DFT results

Q: What does CHGNet 0.3.0 (machine-learned potential) give for hexagonal WC (P-6m2) (+0.75% equibiaxial strain in (10-10)) (remark: without LO-TO splitting)?
A: The top zone-centre optical mode is 410 cm-1.

Task: estimate the PBEsol result for ordered CdS0.5Se0.5 (P-4m2) (-1.6% equibiaxial strain in (001)).
Answer: relative change in the (001) interplanar spacing 2.303 %

Q: What does PBEsol give for Pd3Rh (Pm-3m)?
A: The longitudinal sound velocity vl (polycrystalline) is 5.185 km/s, the vt (polycrystal) is 2.526 km/s and the θD from elastic constants is 348.5 K.

Task: estimate the PBEsol result for 6H-SiC (P6_3mc) (+1.6% equibiaxial strain in (11-20)).
Answer: E_strain 8.813 meV/atom and half-trace of the in-plane stress tensor (compression negative) 8.405 GPa

Task: estimate the PBEsol0 result for NaCl-type BaS (pressurized to 3 GPa).
Answer: calculated lowest direct bandgap 3.659 eV
Experimentally, BaS (NaCl type, Fm-3m) at ambient pressure has a smallest direct gap of 3.94 eV (single crystal, 2 K, direct gap at X point).

Task: estimate the PBE result for WTiGe4 (P4/mmm).
Answer: E_f -0.1 eV per atom

Task: estimate the revPBE result for AlH3 (R-3c) (at 1.5 GPa).
Answer: calculated bandgap 2.8 eV
When AlH3 (R-3c) at ambient pressure is measured, the optical gap is 3.72 eV (powder, UV-vis diffuse reflectance absorption edge).

Task: estimate the r2SCAN result for L10 AuPd (remark: doubtful).
Answer: electronic DOS in a window of about ±0.4 eV centered on the Fermi energy 0.847 states/eV per atom

Q: What does BKS (force field) give for rutile-type SiO2 (+2% strain along [100], no Poisson relaxation)?
A: The E_strain is 5.964 meV/atom and the uniaxial stress (tension positive) is 12.27 GPa.

Task: estimate the r2SCAN result for AlTi2B (P6_3/mmc).
Answer: E_f -0.4 eV per atom

Task: estimate the PW91 result for theta-CuAl2 (I4/mcm).
Answer: average volume per atom 15 Å³/atom
When it is measured, the volume is 14.96 Å³/atom (diffraction).

Q: What does PBEsol give for C (Fd-3m) (at 10 GPa)?
A: The direction-averaged lattice contribution to the thermal conductivity at 300 K is 2586 W/m-K and the average κL at 300 K (isotopically pure) is 3522 W/m-K.
When C (Fd-3m) at ambient pressure is measured, the thermal conductivity is 2200 W/(m K) (300 K).